When Na2CdGe2Se6 (Cc) is calculated with HSE, the calculated VBM–CBM gap is 2.45 eV.

When orthorhombic calcium titanium oxide CaTi3O (Cmcm, no. 63) is calculated with GGA-PBEsol, the calculated VBM–CBM gap is 0.00 eV.

When tetragonal Al3CuAs2Te2 (P-4m2, no. 115) is calculated with HSE, the calculated VBM–CBM gap is 1.59 eV.

We ran HSE on Hf5N4 (C2/m) and found that its calculated VBM–CBM gap is 0.00 eV.

We ran r²SCAN on rhombohedral calcium cadmium titanium oxide CaCdTi2O6 (R3, no. 146) and found that its calculated VBM–CBM gap is 3.79 eV.

We ran r²SCAN on monoclinic silver cadmium indium sulfide AgCd2InS4 (Cm, no. 8) and found that its calculated VBM–CBM gap is 0.58 eV.

We ran HSE on monoclinic barium lanthanum bismuth oxide Ba2LaBiO6 (C2/m, no. 12) and found that its calculated VBM–CBM gap is 3.50 eV. Measurements on it find an optical gap of 1.77 eV (monoclinic double perovskite, powder, diffuse reflectance).

When BaZrN2 (P4/nmm) is calculated with DD-r2SCANH with spin-orbit coupling, the calculated VBM–CBM gap is 2.33 eV. Measurements on BaZrN2 (P4/nmm) find a band gap of 1.97 eV (polycrystal, optical absorption edge).

When monoclinic WCaSrBaO6 (Pc, no. 7) is calculated with r²SCAN, the calculated VBM–CBM gap is 3.52 eV.

When orthorhombic thallium copper telluride TlCu4Te3 (Pmmm, no. 47) (nonmagnetic calculation) is calculated with r²SCAN, the calculated VBM–CBM gap is 0.00 eV.

We ran HSE on scheelite-type lanthanum arsenate and found that its calculated VBM–CBM gap is 6.35 eV.

We ran an optimally tuned hybrid with spin-orbit coupling on marcasite ruthenium diphosphide and found that its calculated VBM–CBM gap is 0.79 eV. Experimentally, RuP2 (Pnnm) has an optical gap of 1.0 eV (ceramic, 298 K, approximate, sintered, diffuse reflectance).

We ran HSE on orthorhombic MgCu2SiSe4 (Pmn2_1, no. 31) and found that its calculated VBM–CBM gap is 2.11 eV.

We ran r²SCAN on Y5Ge6 (Cmmm) and found that its calculated VBM–CBM gap is 0.00 eV.

When monoclinic yttrium copper cobalt oxide Y7Cu16CoO32 (C2, no. 5) is calculated with r2SCANh, the calculated VBM–CBM gap is 1.09 eV.

When olivine-type ErNaGeO4 is calculated with r²SCAN (remark: 4f levels left out), the calculated VBM–CBM gap is 4.40 eV.